DFT results

With rev-vdW-DF2, we obtain for GeSb2Se4 [I-4m2] a lattice constant a of 5.714 Å, a lattice constant c of 11.26 Å, a density of 5.709 g/cm³, a mean distance to the nearest neighbour of 2.824 Å and a shortest distance from Ge to another atom of 2.781 Å. Calculations on Ba2ZrTiO6 [P4/mmm] (started as P4/mmm) with DFT (PBEsol) (remark: doubtful: it includes the strain energy of another functional's geometry) yield a formation energy of -3.3 eV/atom. Calculations on CaMnSO2 [P4/mmm] with WC yield a density of states within about 0.4 eV of the Fermi level of 0.286 states/eV per atom and a largest spin moment on one atom of 2.044 μB. Calculations on In2GaP3 [Imm2] (-1.6% uniaxial strain along [010]) with DFT (PBEsol) yield a lowest optical phonon at the zone centre (negative if imaginary) of 65.45 cm⁻¹. With TPSS, we obtain for HfZrO4 [I-4m2] (remark: doubtful: it includes the strain energy of another functional's geometry) an energy relative to the C2/m order with 25% unlike pairs of -1.064 meV/atom. With DFT (PBEsol), we obtain for BaCuSnO4 [I4mm] (at 2.5 GPa) a lattice constant a of 3.800 Å, a lattice constant c of 12.90 Å, a density of 6.835 g/cm³, a mean distance to the nearest neighbour of 2.095 Å, a shortest distance from O to its first shell of neighbours of 1.901 Å and a longest distance from O to its first shell of neighbours of 2.129 Å. With DFT (r2SCAN), we obtain for NiSb2 [Pnnm] (-1.6% biaxial strain in the (010) plane) (remark: without LO-TO splitting) a highest zone-center phonon frequency of 246 cm-1. With DFT (PBEsol), we obtain for PdSb2 [C2/c] (-3.6% biaxial strain in the (001) plane) a lattice constant a of 6.998 Å, a lattice constant b of 6.526 Å, a lattice constant c of 6.926 Å, a density of 8.162 g/cm³, a mean distance to the nearest neighbour of 2.566 Å and a shortest distance from Pd to its first shell of neighbours of 2.566 Å. Measurements on unstrained PdSb2 (pyrite, Pa-3) find a density of 8.625 g/cm³ (298 K). With SevenNet-l3i5 (machine-learned potential), we obtain for Ag2CdPb [Pmm2] a shear modulus (Hill average) of 5.30 GPa, a Young's modulus (Hill average) of 15.37 GPa, a Poisson's ratio (Hill average) of 0.452, a longitudinal speed of sound in a polycrystal of 2.463 km/s, a transverse speed of sound in a polycrystal of 0.733 km/s and an elastic Debye temperature of 88.02 K. With MACE-MPA-0 (machine-learned potential), we obtain for Ga7P6As [Imm2] an elastic Debye temperature of 379.1 K. With PBE0, we obtain for SnSi2Ge3 [I-4m2] (-3% biaxial strain in the (001) plane) (remark: doubtful: the step to a band edge, which was taken from another method's bands, may not hold here) a calculated smallest direct gap of 1.548 eV. Calculations on Ni [Im-3m] with DFT (r2SCAN) yield a density of states within about 0.2 eV of the Fermi level of 1.122 states/eV per atom, a mean Fermi velocity of 3.819 10⁵ m/s, a spin polarisation near the Fermi level of -72.57 % and a largest spin moment on one atom of 0.640 μB. In the lab, Ni (Fm-3m) shows an ordered moment of 0.6 μB (for Ni, reduced to saturation at 0 K). Calculations on ZrVMoSi6 [P2] with MACE-MPA-0 (machine-learned potential) yield a volume of 14 Å³/atom. With DFT (PBEsol), we obtain for GaAlN2 [P3m1] (-1.5% uniaxial strain along [11-20]) a calculated smallest direct gap of 2.934 eV. Calculations on zinc blende SnGe with GFN1-xTB (tight binding) yield a volume of 28 Å³/atom. With SevenNet-0 (machine-learned potential), we obtain for Na4LiF5 [R-3m] a volume of 12 Å³/atom. With DFT (PBE), we obtain for Na2Mg2NiGa [Fmmm] a volume of 21 Å³/atom. Calculations on Ru4Pt2NiAl7 [P4mm] (at 6 GPa) with DFT (r2SCAN) yield a change in volume of -2.648 %. Calculations on GeSi2N4 [Pm] (+1.5% uniaxial strain along [010], other dimensions held) with DFT (PBE) (remark: doubtful) yield an energy relative to the unstrained cell of 3.527 meV/atom. With DFT (PBEsol), we obtain for 2H-SiC [P63mc] (+2.4% biaxial strain in the (10-10) plane) a hole mass (harmonic mean over directions) of 0.639 m_e, an energy relative to the unstrained cell of 19.62 meV/atom and a mean in-plane stress, positive in tension of 12.23 GPa. In experiments on unstrained SiC (phase not stated), the hole mass is 1 m_e (mean value). With SCAN, we obtain for ZrTiGe2 [Pmma] (+2% biaxial strain in the (001) plane, other dimensions held) a density of states within about 0.4 eV of the Fermi level of 0.486 states/eV per atom. Calculations on SiGeO4 [Cmmm] with DFT (PBEsol) (remark: without LO-TO splitting) yield a highest zone-center phonon frequency of 872 cm-1. Calculations on BaSrPb2O6 [Cmmm] with DFT (PBE) yield a bulk modulus of 102 GPa. Calculations on Mo4S7Se [Cm] with PET-OMAD-S+D3(BJ) (machine-learned potential) (remark: without LO-TO splitting) yield a highest zone-center phonon frequency of 464 cm-1. With EAM (force field), we obtain for AlCu [Pmmn] (+3.6% biaxial strain in the (010) plane, other dimensions held) (remark: doubtful: it relaxed to a cell whose proportions differ from the given one's by over 8%) a lowest optical phonon at the zone centre (negative if imaginary) of 93.28 cm⁻¹. Calculations on In6Te2Se3S [Cm] with DFT-LDA (remark: doubtful: the gap is so narrow that the bands may be inverted) yield a hole mass (harmonic mean over directions) of 0.119 m_e. With DFT-LDA, we obtain for SnGeSi4 [C222] (remark: doubtful: it includes the strain energy of another functional's geometry) an energy relative to the Imm2 order of -0.366 meV/atom. With SevenNet-0 (machine-learned potential), we obtain for Co2PdPtCu4 [P4mm] a bulk modulus of 151 GPa. With HSE03, we obtain for rutile SnO2 (at 4.5 GPa) a calculated band gap of 2.4 eV. Experiment gives SnO2 (rutile, P42/mnm) at ambient pressure a band gap of 3.7 eV. With SevenNet-0 (machine-learned potential), we obtain for Mn2NiZnAl4 [Pmmm] (-3% biaxial strain in the (001) plane) an energy relative to the unstrained cell of 10.50 meV/atom and a mean in-plane stress, positive in tension of -4.781 GPa. With DFT (PBEsol), we obtain for HfZrGe2O8 [C222] a calculated smallest direct gap of 2.739 eV. With DFT (PBEsol), we obtain for Ba2Fe4P3Br3 [Amm2] (+3% uniaxial strain along [100], other dimensions held) a net magnetic moment of 0.9 μB/atom.